compound & space group & system & method & remark & result & measured \\
\hline
trigonal PbAlGeH & P3m1 & - & PBE+SOC & - & electronic density of states near the Fermi level (within about 0.2 eV) 0.133 states/eV per atom & - \\
orthorhombic RuTiO$_4$ & Cmmm & - & PBE & - & electronic density of states near the Fermi level (within about 0.2 eV) 0.554 states/eV per atom; DOS spin polarization near E$_F$ -38.67 %; maximum site-projected spin moment 0.767 Bohr magnetons & - \\
tetragonal ZrVC$_2$ & P4/mmm & - & PBE & - & electronic density of states near the Fermi level (within about 0.2 eV) 0.471 states/eV per atom; average Fermi velocity 4.076 10⁵ m/s & - \\
monoclinic IrNiGeSi & Pm & - & r2SCAN+rVV10 & - & electronic density of states near the Fermi level (within about 0.2 eV) 0.158 states/eV per atom & - \\
orthorhombic Ta$_2$AsP & Imm2 & - & PBE+SOC & - & electronic density of states near the Fermi level (within about 0.2 eV) 0.128 states/eV per atom & - \\
La2TiRuO6 & P4/mmm & at 2 GPa & r²SCAN & - & electronic density of states near the Fermi level (within about 0.2 eV) 0.258 states/eV per atom & - \\
gamma-TiAl & P4/mmm & +2% strain along the [100] axis, no transverse cell relaxation & PBE & - & electronic density of states near the Fermi level (within about 0.2 eV) 0.918 states/eV per atom; average Fermi velocity 3.656 10⁵ m/s; strain energy 4.134 meV per atom; uniaxial tensile stress (negative in compression) 3.706 GPa & - \\
monoclinic TaW$_3$Ag & Cm & +2% strain along the [001] axis, no transverse cell relaxation & r²SCAN & doubtful: the average over energy may be far from the value at the Fermi level itself, and can even change the other way & electronic density of states near the Fermi level (within about 0.2 eV) 0.629 states/eV per atom & - \\
Ge2SbAuTe5 & P3m1 & +1% biaxial strain in the (0001) plane & r2SCAN+rVV10 & - & electronic density of states near the Fermi level (within about 0.2 eV) 0.535 states/eV per atom & - \\
orthorhombic ZrVSiGe & Pmm2 & biaxially strained by +2.4% in the (001) plane, cell otherwise fixed & PBE & - & electronic density of states near the Fermi level (within about 0.2 eV) 0.937 states/eV per atom; strain energy 18.22 meV per atom; direction-averaged in-plane stress σ$_{ip}$ (positive for tension) 6.943 GPa & - \\
monoclinic TiW$_4$ & C2/m & - & PBE & - & electronic density of states near the Fermi level (within about 0.2 eV) 0.618 states/eV per atom & - \\
NiAs-type CrSb & - & uniaxial strain ∥ [11-20]: +2% & PBE & - & electronic density of states near the Fermi level (within about 0.2 eV) 0.552 states/eV per atom; average Fermi velocity 4.664 10⁵ m/s; DOS spin polarization near E$_F$ 34.35 %; maximum site-projected spin moment 2.868 Bohr magnetons; strain energy 2.334 meV per atom; uniaxial tensile stress (negative in compression) 1.849 GPa & unstrained CrSb (P63/mmc): ordered moment = 2.5 μB (for Cr, 5 K, neutron powder diffraction) \\
Au3Al & Pm-3m & on the lattice of Au3Mg & PBEsol & - & electronic density of states near the Fermi level (within about 0.2 eV) 0.328 states/eV per atom; average Fermi velocity 10.79 10⁵ m/s; arithmetic mean of the Voigt and Reuss shear moduli 21.09 GPa; Hill-averaged Young's modulus 60.22 GPa; elastic stiffness coefficient c$_{11}$ 158.7 GPa; elastic stiffness coefficient c$_{12}$ 128.9 GPa & - \\
Fe5CoPtCu & P4/mmm & - & PBEsol & - & electronic density of states near the Fermi level (within about 0.2 eV) 0.880 states/eV per atom; DOS spin polarization near E$_F$ -44.98 %; maximum site-projected spin moment 2.574 Bohr magnetons & - \\
hexagonal TaWN$_2$ & P-6m2 & with the lattice vectors of TaNbN$_2$ & LDA & - & electronic density of states near the Fermi level (within about 0.2 eV) 0.450 states/eV per atom; average Fermi velocity 5.198 10⁵ m/s & - \\
hexagonal MoReSe$_4$ & P-6m2 & - & LDA & - & electronic density of states near the Fermi level (within about 0.2 eV) 0.519 states/eV per atom & - \\
orthorhombic TaNb$_2$N$_3$ & Immm & - & LDA (VWN) & - & electronic density of states near the Fermi level (within about 0.2 eV) 0.466 states/eV per atom & - \\
B2 NiAl & Pm-3m & - & PBE & - & electronic density of states near the Fermi level (within about 0.2 eV) 0.429 states/eV per atom; arithmetic mean of the Voigt and Reuss shear moduli 70.60 GPa; Hill-averaged Young's modulus 184.1 GPa; elastic stiffness coefficient c$_{11}$ 199.7 GPa; elastic stiffness coefficient c$_{12}$ 134.5 GPa; elastic stiffness coefficient c$_{44}$ 117.7 GPa & shear modulus = 71.5 GPa (polycrystal, 295 K), Young's modulus = 183.1 GPa (ultrasonic pulse-echo), C11 = 211.5 GPa (single crystal), C12 = 143 GPa (B2, single crystal, 298 K), C44 = 112.1 GPa (single crystal) \\
trigonal AuAlTe$_2$ & P3m1 & - & r²SCAN & - & electronic density of states near the Fermi level (within about 0.2 eV) 0.220 states/eV per atom; average Fermi velocity 3.177 10⁵ m/s & - \\
cubic TiW & Pm-3m & uniaxial strain ∥ [111]: +1.2% & r²SCAN & - & electronic density of states near the Fermi level (within about 0.2 eV) 1.611 states/eV per atom; average Fermi velocity 4.607 10⁵ m/s; strain energy 1.150 meV per atom; uniaxial tensile stress (negative in compression) 1.993 GPa & - \\
orthorhombic Ta$_2$NbC$_3$ & Immm & +3.6% shear, axes [100] and [010] & LDA & - & electronic density of states near the Fermi level (within about 0.2 eV) 0.308 states/eV per atom; strain energy 7.869 meV per atom; shear stress component 6.601 GPa & - \\
trigonal TiNbAlC & P-3m1 & - & PBEsol & - & electronic density of states near the Fermi level (within about 0.2 eV) 0.305 states/eV per atom & - \\
trigonal Fe$_2$Si & P-3m1 & - & r²SCAN & - & electronic density of states near the Fermi level (within about 0.2 eV) 0.755 states/eV per atom; DOS spin polarization near E$_F$ -23.24 %; maximum site-projected spin moment 2.686 Bohr magnetons & - \\
Hf2Ti2VN5 & R-3m & - & LAK & - & electronic density of states near the Fermi level (within about 0.2 eV) 0.459 states/eV per atom & - \\
monoclinic Ta$_3$NbCN$_3$ & Cm & - & PBEsol & - & electronic density of states near the Fermi level (within about 0.2 eV) 0.310 states/eV per atom & - \\
tetragonal NaPb$_3$ & P4/mmm & - & r2SCAN+rVV10 & doubtful & electronic density of states near the Fermi level (within about 0.2 eV) 0.470 states/eV per atom; average Fermi velocity 6.105 10⁵ m/s & - \\
monoclinic TaNb$_3$Si$_3$Ge & Pm & uniaxial strain ∥ [001]: +1.2% & PBEsol & - & electronic density of states near the Fermi level (within about 0.2 eV) 0.477 states/eV per atom; strain energy 1.163 meV per atom; uniaxial tensile stress (negative in compression) 1.692 GPa & - \\
monoclinic Ti$_2$SiTe$_6$ & C2/m & (001)-plane biaxial strain: -2% & PBEsol & - & electronic density of states near the Fermi level (within about 0.2 eV) 0.476 states/eV per atom & - \\
cinnabar-type HgTe & - & - & r2SCAN+D3(BJ) & doubtful & electronic density of states near the Fermi level (within about 0.2 eV) 0.480 states/eV per atom & - \\
tetragonal SrRuO$_3$ & I4/mcm & (001)-plane biaxial strain: +1.5% & PW91 & - & electronic density of states near the Fermi level (within about 0.2 eV) 0.582 states/eV per atom; DOS spin polarization near E$_F$ -20.91 %; maximum site-projected spin moment 0.995 Bohr magnetons & unstrained SrRuO3 (perovskite, Pnma): ordered moment = 1.4 μB (for Ru, neutron diffraction) \\
hexagonal Y$_2$TlP$_3$ & P-6m2 & - & PBEsol & - & electronic density of states near the Fermi level (within about 0.2 eV) 0.284 states/eV per atom & - \\
rhombohedral LiCuBi$_2$S$_6$ & R3 & - & PBE & - & electronic density of states near the Fermi level (within about 0.2 eV) 0.827 states/eV per atom; elastic stiffness coefficient c$_{11}$ 59.78 GPa; elastic stiffness coefficient c$_{12}$ 49.01 GPa; elastic stiffness coefficient c$_{13}$ 39.90 GPa; elastic stiffness coefficient c$_{33}$ 64.48 GPa; elastic stiffness coefficient c$_{44}$ 5.92 GPa & - \\